Benchmark for KMgP (P4/nmm)

### Lattice constant a
| source | value | notes |
|---|---|---|
| r2SCAN | 4.442 Å | calculated |
| PBEsol | 4.42 Å | calculated |
| lab | 4.446 Å | - |

### Lattice constant c
| source | value | notes |
|---|---|---|
| PBEsol | 7.521 Å | calculated |
| r2SCAN | 7.563 Å | calculated |
| lab | 7.544 Å | - |